Computed values

Within HSE, CaFe2I6 [C2/m] is found to have a calculated Eg of 2.84 eV.
Within HSE06+D3(BJ), ordered In0.75Ga0.25Te0.5Se0.5 [R3m] (+2.25% shear, axes [1-100] and [11-20]) is found to have a calculated Eg of 0.52 eV.
Y3RuAl3Sn2 [P-62m] was studied in OFR2, where its calculated Eg equals 0.00 eV.
scandium(III) phosphate [P21/c] was studied in DSH, where its calculated Eg equals 6.32 eV. When ScPO4 (I41/amd) is measured, the optical gap is 7.5 eV (powder, exciton peak in VUV luminescence excitation spectrum).
Within M05-2X, ordered CuInS1.5Te0.5 [C2] (+3.6% shear, axes [100] and [010]) is found to have a calculated Eg of 3.56 eV.
Within HSE06+D3(BJ), As3P [P-3m1] is found to have a calculated Eg of 0.00 eV.
Within B1WC, magnesium telluride [P42/mnm] (4 GPa) is found to have a calculated Eg of 1.26 eV. As measured, MgTe (phase not stated) at ambient pressure has a band gap of 3.49 eV.
Ca2Pd2Li [Immm] was studied in HISS, where its calculated Eg equals 0.00 eV.
BaSrPI [R3m] was studied in HSE, where its calculated Eg equals 2.21 eV.
Ti3S2O4 [C2/m] was studied in r²SCAN+D3(BJ), where its calculated Eg equals 1.48 eV.
Ni2AuAl [P4/mmm] was studied in OFR2, where its calculated Eg equals 0.00 eV.
ordered Ba0.25Ca0.75PAs [Cm] was studied in GGA-PBEsol, where its calculated Eg equals 0.00 eV.
ordered Co2NiAl1.5In1.5 [I4/mmm] was studied in r²SCAN, where its calculated Eg equals 0.00 eV.
Within LDA (VWN), β-indium monochloride is found to have a calculated Eg of 1.39 eV.
BiSbIn2S6 [Pm] was studied in MGGAC, where its calculated Eg equals 1.51 eV.
Within N12-SX, MgZrRhZn [F-43m] is found to have a calculated Eg of 0.00 eV.